Task: estimate the DFT (PBEsol) result for SnCSi₆ (11-20) [R3m, rhombohedral] (d_slab = 11.2 Å).
Answer: electronic density of states near the Fermi level (within about 0.2 eV) 0.259 states/eV per atom

Q: What does PW91 give for a two-dimensional crystal of tin monoxide?
A: The computed largest spacing between adjacent energy levels near the Fermi level is 3.046 eV and the computed HOMO-LUMO gap is 3.046 eV.

Q: What does GFN1-xTB (tight binding) give for Mg substituting for Si (site 3 of 6) in SiGe [P1] (1 in 12)?
A: The computed HOMO-LUMO gap is 0.000 eV.

Q: What does DFT (PBE) give for a sheet of BiSbI5Br (remark: doubtful)?
A: The E_vac − E_CBM is 4.02 eV.

Q: What does DFT-LDA give for a sheet of SnSSe [P3m1] (2 layers)?
A: The ionization potential (IP) is 6.43 eV.

Q: What does PET-OMat-S (machine-learned potential) give for Sb substituting for Sn in TiSn2Se6 [P-3m1] (1 in 8) (remark: doubtful: it includes the strain energy of another functional's geometry)?
A: The energy of substitution is 0.65 eV.

Q: What does DFT (PBEsol) give for W₂ReO₉ [Cmmm, orthorhombic]?
A: The cell parameter a is 7.413 Å, the unit-cell edge length b is 12.76 Å and the lattice constant c is 3.792 Å.

Q: What does PET-OMat-S (machine-learned potential) give for S substituting for Br in a sheet of MoAsBr (1 in 12)?
A: The energy of substitution is -1.06 eV.

Q: What does DFT (PBEsol) give for Ag₃Cd [P6₃/mmc, hexagonal]?
A: The cell parameter a is 5.784 Å, the lattice constant c is 4.778 Å, the density is 10.46 g/cm3, the average nearest-neighbor distance ⟨d_NN⟩ is 2.875 Å and the minimum distance between any two atoms is 2.869 Å.

Task: estimate the vdW-DF2 result for ordered W₀.₈Mo₀.₂S₂ [Cm, monoclinic].
Answer: hole conductivity effective mass (directional harmonic mean) 0.631 m_e

Task: estimate the r2SCAN+D4 result for the (0001) surface of hexagonal LaCl3 [P63/m] (8.6 Å film).
Answer: E_vac − E_CBM 2.89 eV

Task: estimate the B3LYP result for a scandium dopant on an aluminum site (Sc_Al) in silver aluminum sulfide [P3m1, trigonal] (sublattice concentration 1/9).
Answer: computed largest spacing between adjacent energy levels near the Fermi level 3.216 eV and computed HOMO-LUMO gap 3.216 eV
In experiments on undoped AgAlS2 (I-42d), the band gap is 3.13 eV (single crystal, room-temperature gap).

Q: What does DFT (r2SCAN) give for ordered Ba₀.₅Ca₀.₅H₂GeO₄ [I-4, tetragonal]?
A: The E_f is -1.96 eV per atom.

Q: What does DFT-LDA give for a two-dimensional crystal of BiSb₃Se₂Te₄ [Cm, monoclinic] (2 ML)?
A: The E_vac − E_CBM is 4.67 eV.

Q: What does DFT (r2SCAN) give for a neutral vacancy on the arsenic sublattice (V_As) in K₂GeAs₂ [Ibam, orthorhombic] (supercell size: 30 atoms, reference: pure elements)?
A: The defect formation enthalpy ΔH_f is 1.74 eV.

Q: What does DFT (PBE) give for cubic cobalt diselenide?
A: The cell parameter a is 5.847 Å.
Measurements on it find a = 5.859 Å.

Q: What does PET-OMat-S (machine-learned potential) give for Ta3NbC3 [R3m]?
A: The incompressibility is 261 GPa.

Q: What does DFT (PBEsol) give for titanium (110) [Fm-3m, cubic] (d_slab = 11.5 Å)?
A: The average nearest-neighbor distance ⟨d_NN⟩ is 2.784 Å, the height difference between the highest and lowest nuclei in the film is 9.780 Å and the minimum distance between any two atoms is 2.736 Å.

Task: estimate the DFT-LDA result for Y3ScIn4Al4N12 [P3m1].
Answer: computed largest spacing between adjacent energy levels near the Fermi level 1.476 eV and computed HOMO-LUMO gap 1.476 eV

Task: estimate the DFT (PBE) result for the (100) surface of In2SeS [Pmn21] (6.1 Å film).
Answer: ionization potential (IP) 5.31 eV

Task: estimate the DFT (PBE) result for a sulfur dopant on a phosphorus site (S_P) in a sheet of Zn₂PI (sublattice concentration 1/9) (remark: doubtful).
Answer: ionization potential (IP) 3.88 eV

Task: estimate the revPBE result for ZrSiC₂ [R3m, rhombohedral].
Answer: hole conductivity effective mass (directional harmonic mean) 0.787 m_e

Task: estimate the DFT (PBEsol) result for ordered In₀.₅Ga₀.₅As₀.₅Sb₀.₅ (11-20) [P3m1, trigonal] (d_slab = 4.3 Å).
Answer: E_vac − E_CBM 3.74 eV

Q: What does HSE03 give for hafnium oxide (100) [Pca2₁, orthorhombic] (d_slab = 10.5 Å) (remark: doubtful: the cells may differ in a second way, such as a distortion that only some of them made, so their differences needn't come from the stated change)?
A: The computed band-gap energy is 5.34 eV.
Experimentally, bulk HfO2 (phase not stated) has a band gap of 5.9 eV.

Task: estimate the DFT (r2SCAN) result for the (010) surface of Au2O3 [Fdd2] (6.4 Å film).
Answer: computed band-gap energy 0.34 eV

Task: estimate the DFT (PBEsol) result for Pt2Mo-type MoNi₂ (110) (d_slab = 4.2 Å).
Answer: electronic density of states near the Fermi level (within about 0.2 eV) 0.984 states/eV per atom

Task: estimate the WC result for lithium nitride hydride (001) [I4₁/a, tetragonal] (d_slab = 9.8 Å) (remark: doubtful: it includes the strain energy of another functional's geometry).
Answer: surface energy γ 0.87 J/m2

Q: What does HSE06@PBE give for rocksalt silver bromide (001) [Fm-3m, cubic] (d_slab = 8.8 Å)?
A: The E_vac − E_CBM is 4.25 eV.
As measured, AgBr (Fm-3m) has an electron affinity of 3.5 eV (p-type).

Task: estimate the DFT (PBE) result for CuAl2-type AgIn₂ (101) (d_slab = 11.1 Å).
Answer: surface energy γ 0.45 J/m2

Q: What does DFT (PBEsol) give for ordered Ge₀.₅Si₀.₅O₂ (010) [Cmmm, orthorhombic] (d_slab = 15.3 Å)?
A: The ionization potential (IP) is 7.71 eV.

Task: estimate the DFT (r2SCAN) result for ordered GaP₀.₅As₀.₅ (100) [Pmn2₁, orthorhombic] (d_slab = 5.9 Å).
Answer: ionization potential (IP) 5.44 eV

Q: What does GW (G₀W₀@PBE) give for ordered In₀.₇₅Ga₀.₂₅P [P-43m, cubic]?
A: The computed band-gap energy is 1.38 eV.
When In0.75Ga0.25P (P63mc) is measured, the band gap is 1.6 eV (nanostructure, 10 K, photoluminescence assigned to band-to-band emission).